DFT results

Compound & Symmetry & Functional & Atomic volume [Å^3/atom] & lab value \\
\hline
LiAl2O4H & P-3m1 & r2SCAN & 7.8 & - \\
Cl$_5$Hg$_2$Tl & P2$_1$/m & r²SCAN+rVV10 & 27.2 & - \\
HgO$_3$V & P$\bar{1}$ & HSEsol & 15.2 & - \\
As2Se3 & R-3m & r²SCAN+D4 & 23.2 & As2Se3 (P21/c): volume = 25.62 Å³/atom (diffraction) \\